Simulation summary

We ran HSE06 on Ag2ZnSnS4 (Pmc21) and found that its computed band-gap energy is 1.15 eV.
We ran LDA on AlCd2AgTe4 (No. 121) and found that its computed band-gap energy is 0.87 eV.
When the Sn12CuAu6(11-20) surface (No. 148) (12.1-Å-thick slab) is calculated with HSE06, the computed band-gap energy is 0.00 eV.
We ran vdW-DF-cx on the Na2KSb(110) surface (No. 225) (13.6-Å-thick slab) and found that its computed band-gap energy is 0.51 eV. When Na2KSb (cubic, Fm-3m) is measured, the band gap is 1.0 eV (p-type photocathode).
We ran SG4 on Ba3SiO (No. 140) and found that its computed band-gap energy is 0.00 eV. Experimentally, Ba3SiO (orthorhombic inverse perovskite, Pnma) has a band gap of 0.62 eV (ceramic, 300 K, diffuse reflectance).
We ran HSE06 on HfSc3C2S2 (No. 156) and found that its computed band-gap energy is 0.00 eV.
When cesium hexafluoroaurate (No. 166) is calculated with HSE12, the computed band-gap energy is 5.32 eV.
We ran LDA on NbTiSc2Ge2 (No. 115) and found that its computed band-gap energy is 0.00 eV.
When GaIn3P3Sb (No. 38) is calculated with HSE06, the computed band-gap energy is 0.85 eV.
We ran HSE06 on a (001)-oriented slab of Ti2HfSb (with a thickness of about 8 Å, orientation given in the ordered crystal's own axes) and found that its computed band-gap energy is 0.00 eV.
When the Mo2V7(100) surface (No. 12) (13.5-Å-thick slab) is calculated with HSE06, the computed band-gap energy is 0.00 eV.
We ran HSE06 on TiHf2N2 (No. 12) and found that its computed band-gap energy is 0.00 eV.
We ran v2-sregTM on HfTeSCl2 (No. 8) and found that its computed band-gap energy is 0.66 eV.
We ran HSE06 on the AlRu2La2(100) surface (No. 71) (6.0-Å-thick slab) and found that its computed band-gap energy is 0.00 eV.
We ran HSE06 on the NbHf4N5(001) surface (No. 87) (6.7-Å-thick slab) and found that its computed band-gap energy is 0.00 eV.
We ran PBE0@PBE on Cd4SeTeS2 (No. 38) and found that its computed band-gap energy is 1.83 eV.